Simulation summary

compound & symmetry & functional & volume [Å³/atom] & expt. \\
\hline
Cu$_2$ZnSiSe$_2$S$_2$ & P1 & r2SCAN+rVV10 & 19.2 & - \\
SrCuScSe$_3$ & Cmcm & r2SCAN & 22.7 & - \\
BaRhAgH6 & F-43m & r2SCAN & 12.1 & - \\
Sr$_3$ZnON$_2$ & P4/mmm & r2SCAN+rVV10 & 18.2 & - \\
Y$_3$Rh$_5$Ga$_2$ & R-3m & r2SCAN & 17.5 & - \\
BaPt & P6$_3$/mmc & r2SCAN+rVV10 & 29.9 & volume = 30.01 Å³/atom (293 K, diffraction) \\
RbCu2TaSe4 & Ama2 & r2SCAN & 27.0 & volume = 26.66 Å³/atom (diffraction) \\
ZrBe$_{16}$Ge$_{15}$As$_{32}$ & P-4 & r2SCAN & 20.0 & - \\
Zr$_4$BN$_3$ & Cmcm & r2SCAN+rVV10 & 12.4 & - \\
La$_2$Rh$_2$Cd & P4/mbm & r2SCAN & 23.3 & - \\
Ho$_6$TlGa$_2$ & Immm & r2SCAN & 26.8 & - \\
ilmenite-type ZnSiO$_3$ & - & r2SCAN & 9.0 & ZnSiO3 (C2/c): volume = 11.05 Å³/atom (diffraction) \\